* Ta4RhSn [I422]: HSE12s calculated E_gap 0.00 eV
* In5GaP4Sb2 [Pmm2], (010) biaxial strain, ε = +1.6%: BEEF-vdW E_strain 4.055 meV atom⁻¹, avg. in-plane stress (+ = tension) 1.472 GPa
* Ca2InAgTe4 [P2/m]: PET-MAD-S 1.6 (machine-learned potential) G_VRH 18.24 GPa, Young's modulus (Voigt–Reuss–Hill average) 47.82 GPa, Hill-averaged Poisson ratio 0.311, polycrystalline longitudinal sound velocity 3.443 km s⁻¹, vt (polycrystal) 1.803 km s⁻¹, Debye temperature from elastic constants 193.0 K
* UCu2Si2 [I4/mmm]: r²SCAN electronic density of states near the Fermi level (within about 0.4 eV) 0.570 states/eV per atom, largest local spin magnetic moment μ_spin 2.354 μ_B [measured: ordered moment = 2 μB (for U, neutron powder diffraction)]